First-principles data

indium arsenide (P6₃mc), constrained to the InSb lattice by DFT (PBEsol) (remark: without LO-TO splitting) → highest optical phonon frequency at Γ 161 1/cm [measured: unstrained InAs (zincblende, F-43m): highest zone-centre phonon = 217.4 cm⁻¹ (300 K, polarized micro-Raman)]
Zn₂CdMgTe₄ (P3m1) by MACE-MPA-0 (machine-learned potential) (remark: without LO-TO splitting) → highest optical phonon frequency at Γ 248 1/cm
NaKF₂ (R3̄m) by SevenNet-0+D3(BJ) (machine-learned potential) (remark: without LO-TO splitting) → highest optical phonon frequency at Γ 284 1/cm
V₂Ti₃C₂N₃ (R3m) by PET-OMat-S (machine-learned potential) (remark: without LO-TO splitting) → highest optical phonon frequency at Γ 673 1/cm
Zn₂MgO₃ (I4̄m2) by vdW-DF-C09 (remark: without LO-TO splitting) → highest optical phonon frequency at Γ 599 1/cm
SnLi₂N₂ (P3̄m1), +1.5% strain along the [0001] axis, no transverse cell relaxation by DFT (PBEsol) (remark: without LO-TO splitting) → highest optical phonon frequency at Γ 569 1/cm
GeSSe, 2D slab, -2.4% in-plane uniaxial strain perpendicular to the shortest lattice vector by CHGNet 0.3.0 (machine-learned potential) (remark: without LO-TO splitting) → highest optical phonon frequency at Γ 308 1/cm
rock-salt SiC (Fm-3m) by SevenNet-l3i5 (machine-learned potential) (remark: without LO-TO splitting) → highest optical phonon frequency at Γ 249 1/cm [measured: SiC (3-layer polytype, F-43m): highest zone-centre phonon = 795 cm⁻¹ (Raman)]
NbTaNa₂O₆ (R3) by SevenNet-l3i5 (machine-learned potential) (remark: without LO-TO splitting) → highest optical phonon frequency at Γ 892 1/cm
Ni₂KSe₂ (I4/mmm), biaxial ε∥ = -2%, (001) plane by PET-MAD-S 1.6 (machine-learned potential) (remark: without LO-TO splitting) → highest optical phonon frequency at Γ 223 1/cm
GaNaSe₂ (I4/mcm) by PET-OMat-S (machine-learned potential) (remark: without LO-TO splitting) → highest optical phonon frequency at Γ 267 1/cm
In2GaAs2Sb (Imm2) by PET-OMat-S (machine-learned potential) (remark: without LO-TO splitting) → highest optical phonon frequency at Γ 231 1/cm
CrWN2 (P-3m1) by DFT (PBEsol) (remark: doubtful; without LO-TO splitting) → highest optical phonon frequency at Γ 639 1/cm
Zr₂BiNaO₆ (P4/mmm) by MACE-MPA-0+D3(BJ) (machine-learned potential) (remark: without LO-TO splitting) → highest optical phonon frequency at Γ 791 1/cm
GaInS₂ (P6̄m2) by DFT (LDA) (remark: without LO-TO splitting) → highest optical phonon frequency at Γ 344 1/cm
Ti2PtCo (P4/mmm) by PET-OMat-S (machine-learned potential) (remark: without LO-TO splitting) → highest optical phonon frequency at Γ 311 1/cm
MoSeTe, 2D slab by DFT (PBEsol) (remark: without LO-TO splitting) → highest optical phonon frequency at Γ 323 1/cm
Cu2CoGa (Fm-3m) by MACE-MPA-0 (machine-learned potential) (remark: without LO-TO splitting) → highest optical phonon frequency at Γ 219 1/cm
MgCaTe₂ (P3m1), biaxial ε∥ = +3.6%, (0001) plane by DFT (PBEsol) (remark: without LO-TO splitting) → highest optical phonon frequency at Γ 228 1/cm
lanthanum scandate (P6₃/mmc), +3% [0001] uniaxial strain by DFT (PBEsol) (remark: without LO-TO splitting) → highest optical phonon frequency at Γ 651 1/cm
rhombohedral bismuth (R3̄m), biaxial ε∥ = -1%, (0001) plane by DFT (r2SCAN) (remark: without LO-TO splitting) → highest optical phonon frequency at Γ 117 1/cm [measured: unstrained Bi (rhombohedral, R-3m): highest zone-centre phonon = 90 cm⁻¹ (single crystal, 300 K, Raman scattering)]
AlBNAs (P6̄m2) by PET-OMat-S+D3(BJ) (machine-learned potential) (remark: without LO-TO splitting) → highest optical phonon frequency at Γ 940 1/cm
WMoO4 (P-6m2), +0.5% uniaxial strain along [1-100] by PBE+D3(BJ) (remark: without LO-TO splitting) → highest optical phonon frequency at Γ 719 1/cm
hexaiododisilane (C2/m) by DFT (LDA) (remark: without LO-TO splitting) → highest optical phonon frequency at Γ 499 1/cm